| formula | symmetry | system | theory | remark | result | observed |
|---|---|---|---|---|---|---|
| LaYCoIn | Cmc2_1 | - | PET-OMat-S (machine-learned potential) | - | bulk modulus 50 GPa | - |
| TiCu3O4 | P2/m | point defect V_Cu (q = 0) (site 3 of 3), 32-atom supercell | r2SCAN+D3(BJ) | - | net μ_spin per cell 3 μB; maximum spin magnetic moment on a single atom 0.737 μB | - |
| Ni8Cu | I4/mmm | - | DFT (r2SCAN) | - | length of lattice vector a 7.406 Å; lattice parameter c 3.485 Å; crystal density 9.262 g/cm^3; mean distance to the closest neighbouring atom 2.443 Å; smallest interatomic separation 2.431 Å | - |
| TlCdAsBr6 | P312 | - | SevenNet-l3i5 (machine-learned potential) | - | average volume per atom 36.2 Å³ per atom | - |
| Ru5Ir4(100) surface | I4/mmm | 8.0-Å-thick slab | hybrid DFT (HSE06) | - | calculated bandgap energy 0.00 eV | - |
| K2AuSb | Cmcm | - | DFT (r2SCAN) | - | length of lattice vector a 10.47 Å; b-axis length 7.896 Å; lattice parameter c 6.575 Å | a = 10.45 Å (single crystal, single-crystal X-ray diffraction, on the paper's own axes) |
| HfSSe | C2/m | sheet, 5 layers | r2SCAN+D3(BJ) | - | average electron effective mass 0.39 mₑ | - |
| La2RhNiB2N2 | P-4m2 | point defect V_Ni (q = 0), 32-atom supercell | r2SCAN+rVV10 | - | density of electronic states g(E) within roughly 0.4 eV on either side of the Fermi level 0.325 states/eV per atom | - |
| Ta3Si | P1 | Ti substituting for Ta (4-fold site), 1 in 24 | DFT (r2SCAN) | - | substitution energy E_sub -0.29 eV | - |
| Cd3HgZn3S7 | R3m | point defect V_Zn (q = 0) (site 3 of 3), 42-atom supercell | DFT (r2SCAN) | doubtful: the moment doesn't fit the electron count, so bands are partly filled on this k-mesh | calculated largest energy gap near the Fermi level 0.970 eV; calculated E_LUMO − E_HOMO 0.000 eV | - |
| CaIrSn(10-10) surface | P-62m | 18.6-Å-thick slab | DFT (PBEsol) | - | density of electronic states g(E) within roughly 0.2 eV on either side of the Fermi level 0.471 states/eV per atom | - |
| Cu4Zn4Al | I4/mmm | - | DFT (r2SCAN) | - | density of electronic states g(E) within roughly 0.4 eV on either side of the Fermi level 0.232 states/eV per atom | - |
| ZrBrCl | P2_1/m | - | r2SCAN+D3(BJ)-ATM | - | directionally averaged hole effective mass (harmonic mean) 0.908 mₑ | - |
| V6MoFe | P4/mmm | point defect v_Mo (q = 0), 32-atom supercell | hybrid DFT (HSE06) | - | density of electronic states g(E) within roughly 0.4 eV on either side of the Fermi level 0.832 states/eV per atom | - |
| FeCo2Al8(001) surface | Immm | 5.3-Å-thick slab | DFT (PBEsol) | not the ground state | E_vac − EF 4.54 eV | - |
| MgInVCl6 | P312 | - | DFT (r2SCAN) | doubtful: the run may have ended in a false, metastable or unconverged electronic or spin state | density of electronic states g(E) within roughly 0.2 eV on either side of the Fermi level 0.456 states/eV per atom; spin polarisation near the Fermi level 98.95 % | - |
| SrLaAuIn | F-43m | point defect V_Sr (q = 0), 32-atom supercell | DFT (r2SCAN) | - | density of electronic states g(E) within roughly 0.4 eV on either side of the Fermi level 0.683 states/eV per atom | - |
| Li4AgCu | Amm2 | - | r2SCAN+SOC | doubtful: it includes the strain energy of another functional's geometry | formation energy -0.03 eV per atom | - |
| MgYAu2Zn2 | P-3m1 | point defect Cd_Zn, substitution level 1/12 | PET-OMAD-S (machine-learned potential) | - | substitution energy E_sub 0.34 eV | - |
| HfWC | P31m | neutral W-on-Hf antisite, 27-atom cell, from the pure elements | MACE-MPA-0 (machine-learned potential) | - | defect formation energy 1.01 eV | - |
| Pd3V2S8 | P-3m1 | sheet, 1 layer | r2SCAN+D3(BJ)-ATM | - | calculated bandgap energy 1.99 eV | - |
| Ca4YSe5 | I4/mmm | - | DFT (PBEsol) | - | calculated bandgap energy 0.00 eV | - |
| spinel ZnGa2O4 | - | point defect Sc_Ga, substitution level 1/8 | r2SCAN+D3(BJ) | - | substitution energy E_sub -3.79 eV | - |
| Mo3WCr9 | R3m | - | HSEsol | - | density of electronic states g(E) within roughly 0.4 eV on either side of the Fermi level 0.669 states/eV per atom; mixing energy relative to W4Cr9 and Mo4Cr9 in the R-3m structure 0.764 meV/atom | - |